monoclinic C₂H₃AuClN [P2₁/m], at 1 GPa by M08-SO → calculated energy gap 6.52 eV
monoclinic In₂SnGeO₇ [Cm] by r2SCANh → calculated energy gap 3.22 eV
trigonal SrCa₂As₂ [P3̄m1] by r2SCAN → volume 30.6 Å³/atom
C6H10Cl4N4Pt [P-1], at 1.5 GPa by r2SCAN+D3(BJ) → volume 11.3 Å³/atom [measured: C6H10Cl4N4Pt (P-1) at ambient pressure: volume 12.77 Å³/atom (293 K, diffraction)]
Ti5Nb [Amm2], -3% uniaxial strain along [001] by SevenNet-0 (machine-learned potential) (remark: doubtful) → strain energy 1.293 meV/atom, σ (uniaxial, tension positive) -0.739 GPa
orthorhombic ordered GaP₀.₂As₀.₆Sb₀.₂ [Imm2] by HSE06 → calculated energy gap 1.08 eV
trigonal SnSTe [P3m1] by SCAN → electronic density of states near the Fermi level (within about 0.2 eV) 0.266 states/eV per atom
trigonal SrBiPO₆ [P312] by PBEsol (remark: doubtful) → hole conductivity effective mass (directional harmonic mean) 4.224 m0
rhombohedral AgCu₂Al₄ [R3̄m] by PET-OMAD-S (machine-learned potential) → volume 14.7 Å³/atom
tetragonal Ca₂Au₅Al₂ [P4/mmm], +1% biaxial strain in the (100) plane by r2SCAN → c-axis length 8.712 angstrom, ρ 10.08 g/cm3, average nearest-neighbor distance 2.717 angstrom, shortest Au nearest-neighbour distance 2.519 angstrom, maximum first-shell bond length around gold 3.253 angstrom, relative change in the (100) interplanar spacing -1.203 %
trigonal Ac₂O₃ [P3̄m1], -3% biaxial strain in the (0001) plane by LDA → calculated smallest direct gap 3.741 eV
orthorhombic Ga₆AlP₃As₄ [Imm2] by PET-MAD-S 1.6 (machine-learned potential) → volume 21.7 Å³/atom
C10H6Br2AgI4N2 [P-1] by rVV10 → volume 18.1 Å³/atom
tetragonal CdGa₂PbAs₄ [I4̄2m] by PBEsol → formation energy from the elements -0.10 eV atom⁻¹
Hf7Rh6 [R-3m] by SevenNet-0 (machine-learned potential) → volume 18.0 Å³/atom
monoclinic C₆H₆O₄ [P2₁] by r2SCAN+D3(BJ) (remark: doubtful: the cell isn't fully relaxed) → hole conductivity effective mass (directional harmonic mean) 3.948 m0
PtPdSi2 [Fm-3m] by RPA@r2SCAN (remark: doubtful: it includes the strain energy of another functional's geometry) → formation energy from the elements -0.18 eV atom⁻¹
rhombohedral Mg₂RhCuO₆ [R3], +1% uniaxial strain along [11-20] by r2SCAN → strain energy 0.577 meV/atom, σ (uniaxial, tension positive) 1.975 GPa
rhombohedral CdGa₄P₄Se [R3m] by PBEsol → formation energy from the elements -0.39 eV atom⁻¹
PdCu2Al3 [P4/mmm] by HSE12 → electronic density of states near the Fermi level (within about 0.2 eV) 0.155 states/eV per atom
Lu3MoO [R-3c] by r2SCAN → electronic density of states near the Fermi level (within about 0.2 eV) 0.476 states/eV per atom
cubic TiFe₄Ir [F4̄3m], +2.4% uniaxial strain along [001] by vdW-DF-cx → magnetic moment per atom 1.13 μB per atom
rhombohedral Ag₃Cu₂NiBi₂ [R3m] by SevenNet-l3i5 (machine-learned potential) → min. optical phonon freq. at Γ (imag. as negative) -29.41 1/cm
tetragonal BaRh₂Ge₂ [I4/mmm] by r2SCAN → ρ 7.586 g/cm3, average nearest-neighbor distance 2.641 angstrom, unit-cell parameter a 4.190 angstrom, c-axis length 12.18 angstrom, ⟨d_NN⟩ (Ge site, 4-fold coordination) 2.433 angstrom
rhombohedral Ta₂VFe₃ [R3̄m] by SevenNet-0 (machine-learned potential) (remark: without LO-TO splitting) → maximum zone-center phonon frequency (no LO-TO splitting) 222 1/cm
trigonal BeZn₂Se₂Te [P3m1] by LDA → calculated smallest direct gap 1.222 eV
tetragonal ordered Hg₀.₂Zn₀.₈S₀.₂Se₀.₈ [I4̄m2] by Stillinger-Weber (force field) → elastic modulus C44 31.23 GPa, Poisson's ratio (Voigt–Reuss–Hill average) 0.323, speed of sound (longitudinal, polycrystalline) 4.175 km s⁻¹, aggregate shear-wave velocity V_S 2.136 km s⁻¹, θ_D^el 249.7 K
quaternary Heusler CrFeCoGe, +0.8% biaxial strain in the (001) plane by LDA → element-resolved orbital moment for the most magnetic element -0.007 μB, strain energy 0.496 meV/atom, average in-plane stress (σ_xx + σ_yy)/2 (tensile > 0) 0.856 GPa
Au2GeO3 [P21/m] by GAM → electronic density of states near the Fermi level (within about 0.4 eV) 0.143 states/eV per atom
ScPt2Zn2 [P4/mmm] by optPBE-vdW → volume 17.4 Å³/atom
AuAgSi4P4 [P2/c] by PET-OMat-S (machine-learned potential) → volume 21.2 Å³/atom
PtNi3Ge2 [P4mm] by SCAN (remark: doubtful: it includes the strain energy of another functional's geometry) → formation energy from the elements -0.38 eV atom⁻¹